DFT results

SevenNet-l3i5 (machine-learned potential) run on Al2NP in P3m1, trigonal, +1.5% biaxial strain in the (0001) plane, other dimensions held finished: total energy per atom referenced to zero strain = 4.779 meV per atom, average in-plane stress (tensile positive) = 3.318 GPa
PET-OMAD-S (machine-learned potential) run on Pb3ZrTi2O9 in Cmm2, orthorhombic, at 7.5 GPa (remark: without LO-TO splitting) finished: highest optical phonon frequency at Γ = 788 cm-1
SevenNet-l3i5 (machine-learned potential) run on ordered Mg0.25Zn0.75O in I-42m, tetragonal, +3% biaxial strain in the (001) plane finished: total energy per atom referenced to zero strain = 6.022 meV per atom, average in-plane stress (tensile positive) = 2.504 GPa
DFT-PBE run on AgFeGa4Se8 in C2, monoclinic, +6.75% shear strain between [010] and [100] finished: magnetic moment per atom = 0.29 μB per atom
PBE0 run on Sn7Si in P3m1, -0.75% biaxial strain in the (10-10) plane (remark: doubtful: the step to a band edge, which was taken from another method's bands, may not hold here) finished: calculated smallest direct gap = 0.715 eV
DFT-PBEsol run on AgRu in P-6m2, hexagonal finished: E_form = 0.59 eV per atom
DFT-PBE run on InGa4AlSb6 in Cm, monoclinic finished: volume = 31.1 Å³ per atom
DFT (LDA) run on TaNbO5 in Pm, monoclinic, -1% uniaxial strain along [001] finished: directionally averaged hole effective mass (harmonic mean) = 1.910 m₀, total energy per atom referenced to zero strain = 0.406 meV per atom, longitudinal stress in uniaxial tension (+) or compression (−) = -0.503 GPa
PET-MAD-S 1.6 (machine-learned potential) run on CuPt-ordered GaAs0.5Sb0.5 finished: volume = 25.8 Å³ per atom
DFT-PBE run on K2Au4CdS4 in Ibam, +0.5% biaxial strain in the (010) plane finished: calculated VBM–CBM gap = 2.02 eV; vs experiment: unstrained K2Au4CdS4 (orthorhombic): band gap 2.79 eV
DFT-PBEsol run on ordered In0.25Ga0.25Al0.5As0.25P0.5Sb0.25 in Pm, monoclinic finished: volume = 24.2 Å³ per atom
HSE06@PBE run on Ba3PbTa2O9 in P-3m1, trigonal finished: calculated VBM–CBM gap = 3.85 eV
DFT-PBE run on silicon carbide in P6_3/mmc, hexagonal (remark: doubtful: it includes the strain energy of another functional's geometry) finished: energy relative to the P63mc phase = 783.2 meV per atom
revPBE+D3(BJ) run on ordered Mg0.125Cd0.375Zn0.5O in P3m1, trigonal, +1% biaxial strain in the (0001) plane finished: calculated smallest direct gap = 0.614 eV
DFT-r2SCAN run on ordered InP0.5As0.5 in Pm, monoclinic (remark: without LO-TO splitting) finished: highest optical phonon frequency at Γ = 323 cm-1
DFT-r2SCAN run on TiIrPd2Si4 in Pm, monoclinic, -2% biaxial strain in the (001) plane finished: density of states within about 0.2 eV of the Fermi energy = 0.255 states/eV per atom
DFT-r2SCAN run on Li4TiCO6 in C2, monoclinic, -2% biaxial strain in the (001) plane finished: length of lattice vector a = 9.391 angstrom, unit cell dimension b = 5.277 angstrom, unit cell dimension c = 5.701 angstrom, density = 2.588 g cm⁻³, mean distance to the closest neighbouring atom = 1.650 angstrom, minimum distance from O to its nearest neighbors = 1.271 angstrom
DFT-r2SCAN run on NbMoCSi in R3m, rhombohedral, -1.2% biaxial strain in the (11-20) plane finished: lattice strain Δd/d0 of the (11-20) planes = 1.565 %
HSEsol run on kesterite-type MgCu2SnS4 finished: calculated VBM–CBM gap = 1.43 eV; vs experiment: MgCu2SnS4 (I-4): band gap 1.55 eV (film, optical absorption)
r2SCAN+rVV10 run on WReS4 in P-6m2, hexagonal, at 1 GPa finished: magnetic moment per atom = 0.14 μB per atom
DFT-PBE run on Sn3PtS8 in R-3m, rhombohedral finished: length of lattice vector a = 7.440 angstrom, unit cell dimension c = 17.82 angstrom, density = 4.711 g cm⁻³, mean distance to the closest neighbouring atom = 2.489 angstrom
DFT-r2SCAN run on Dion–Jacobson layered perovskite CsLaNb2O7 finished: volume = 15.7 Å³ per atom; vs experiment: volume 15.49 Å³/atom (296 K, diffraction)
DFT (LDA) run on WZ indium arsenide (remark: without LO-TO splitting) finished: highest optical phonon frequency at Γ = 216 cm-1; vs experiment: InAs (P63mc): highest zone-centre phonon 217.2 cm⁻¹ (nanostructure, 78 K, Raman scattering)
RPBE+U run on ordered Sr0.5Ca0.5TiO3 in Cmmm, orthorhombic, +2% biaxial strain in the (001) plane, other dimensions held finished: total energy per atom referenced to zero strain = 9.953 meV per atom, average in-plane stress (tensile positive) = 6.210 GPa